Computed values

With r2SCAN+D3(BJ), we obtain for a substitutional Cu impurity at the Zn site in ZnAg3 in P63/mmc, No. 194 (x_Cu = 25%) a DOS near EF (about ±0.4 eV) of 0.281 states/eV per atom.
Calculations on Na2Zn2AsSb in P4mm, No. 99 with DFT-PBEsol yield a unit cell dimension a of 4.251 angstrom and a c of 7.237 angstrom.
With DFT-PBEsol, we obtain for PtNiGeSi in Pmn21, No. 31 a unit cell dimension a of 3.496 angstrom, a cell length b of 5.514 angstrom, a c of 5.843 angstrom, a volumetric mass density of 10.45 g cm⁻³, an average nearest-neighbour interatomic distance of 2.397 angstrom and a closest atom–atom distance of 2.368 angstrom.
With DFT-PBE, we obtain for SnGeTe2 in Cm a volume of 30.6 Å^3/atom.
Calculations on a 2D form of 3R-MoSSe (layer count 1) with DFT-r2SCAN (remark: doubtful: it includes the strain energy of another functional's geometry) yield an enthalpy of formation of -0.86 eV/atom.
With DFT-PBE, we obtain for a (100)-oriented HfWO4 surface in P-1, No. 2 (slab thickness = 15.0 Å) an electron work function of 3.54 eV.
With DFT-PBEsol, we obtain for a (110)-oriented magnesium metavanadate surface in C2/m, No. 12 (slab thickness = 13.0 Å) a surface formation energy of 0.61 J m-2.
Calculations on a (11-20)-oriented InBP2 surface in P3m1, No. 156 (slab thickness = 3.6 Å) with DFT-PBEsol yield an IP of 5.29 eV.
With DFT (LDA), we obtain for cesium calcium hydride in R-3m, No. 166 (-1% biaxial strain in the (111) plane, indexed on the ordered cell) a unit cell dimension a of 6.256 angstrom and a c of 7.780 angstrom.
With HSE06@PBE, we obtain for a neutral Hg interstitial in hexagonal mercuric oxide in P3121, No. 152 (24 atoms per supercell) a calculated energy gap between occupied and unoccupied states of 0.587 eV.
Calculations on a (100)-oriented HfNF surface in Pmn21, No. 31 (slab thickness = 6.6 Å) with HSEsol yield an E_vac − E_CBM of 2.41 eV.
With DFT-PBE, we obtain for a (11-20)-oriented ordered Li2S0.5Se0.5 surface in R-3m, No. 166 (slab thickness = 4.2 Å) an average nearest-neighbour interatomic distance of 2.406 angstrom, a z_max − z_min of the slab's atomic positions of 2.181 angstrom and a closest atom–atom distance of 2.384 angstrom.
With DFT-PBEsol, we obtain for a substitutional Ag impurity at the Mg site (site 1 of 4) in LiMg7 in P-6m2, No. 187 (substituted fraction x = 1/28) a unit cell dimension a of 3.163 angstrom, a c of 19.99 angstrom, an average distance from the dopant site to its 12 nearest neighbors of 3.093 angstrom and a change in average atomic volume of -1.879 %.
Calculations on the (11-20) surface of NaSnN in P63mc (6.6 Å film) with DFT-PBEsol yield an IP of 3.43 eV.
With DFT-PBEsol, we obtain for a neutral vacant Rb site in RbMnSb in P4/nmm, No. 129 (biaxially strained by -1.5% in the (001) plane (ordered-cell indices), supercell of 24 atoms) a mean radial displacement of the defect's first coordination shell (positive outward) of -0.034 angstrom and a greatest distance moved by any host atom of 0.143 angstrom.
With DFT (LDA), we obtain for Cu2BrI in P3m1 a volume of 23.8 Å^3/atom.
Calculations on a neutral Si interstitial in pyrite-type silicon diarsenide (24 atoms per supercell) with DFT-r2SCAN yield a DOS near EF (about ±0.4 eV) of 0.218 states/eV per atom.
Calculations on a neutral vacant Hf site (site 1 of 2) in Hf2TiGeO8 in Cm, No. 8 (36 atoms per supercell) with DFT-PBEsol yield a total magnetization of the cell of 4 Bohr magnetons and a maximum site-projected spin moment of 0.399 Bohr magnetons.
Experimentally, In0.5Ga0.5As (alloy) has a band gap of 0.8 eV (polycrystal, 100 K, direct, n = 5e16 to 2.5e18 cm-3, photoconductivity). With HSE03, we obtain for CuPt-ordered In0.5Ga0.5As in R3m, No. 160 a calculated electronic band gap of 0.34 eV.
Measurements on bulk HfO2 (monoclinic, P21/c) find a band gap of 5.7 eV. Calculations on a (010)-oriented monoclinic hafnium oxide surface (slab thickness = 10.3 Å) with HSE06@PBE yield a calculated electronic band gap of 3.32 eV.
Calculations on a (10-10)-oriented Ba4HgCdSn2 surface in R-3m, No. 166 (slab thickness = 5.2 Å) with HSE06+D3(BJ)-ATM yield a calculated electronic band gap of 0.00 eV.
Calculations on Nb2AsP in Imm2 with PET-OMat-S (machine-learned potential) yield a lowest Γ-point phonon frequency excluding acoustic modes (imaginary reported as negative) of 154.7 1/cm.
Experiment gives HInO2 (Pmn21) an optical gap of 3.7 eV (at an unstated temperature, by diffuse reflectance, on a powder). With revPBE, we obtain for the (100) surface of HInO2 in Pmn21 (8.2 Å film) a calculated direct band gap of 1.644 eV.
Calculations on HfTiSi6O16 in C2, No. 5 with DFT-PBEsol yield an enthalpy of formation of -2.93 eV/atom.
Calculations on a neutral N interstitial in Sc3AlIn2N6 in P31m, No. 157 (36-atom supercell, referenced to the pure elements) with RPBE (remark: doubtful: it includes the strain energy of another functional's geometry) yield a defect formation enthalpy ΔHf of 3.83 eV.
Calculations on Sc5Ga3O12 in R3, No. 146 with DFT-r2SCAN yield an enthalpy of formation of -3.14 eV/atom.
As measured, MgBr2 (P-3m1) has a band gap of 8.2 eV. Calculations on CdI2-type magnesium bromide with PBE0@PBE yield a calculated electronic band gap of 6.30 eV.
With HSE06@PBE, we obtain for a neutral Al antisite on the Ga site in ordered Al0.5Ga0.5F3 in P4/mmm, No. 123 (32 atoms per supercell) a calculated largest spacing between adjacent energy levels near the Fermi level of 7.734 eV and a calculated energy gap between occupied and unoccupied states of 7.734 eV.
With DFT-r2SCAN, we obtain for a neutral vacant Si site in MgZnSiO4 in Imma, No. 74 (28-atom supercell, referenced to the pure elements) a defect formation enthalpy ΔHf of 12.48 eV.
Calculations on L10 NiCu with PET-OMat-S (machine-learned potential) yield a volume of 11.2 Å^3/atom.
With DFT (LDA), we obtain for CoAg in P-6m2, No. 187 a K0 of 177 GPa.
Calculations on Fe3Co3Ni2Pd in P31m with MACE-MPA-0 (machine-learned potential) yield an enthalpy of formation of 0.04 eV/atom.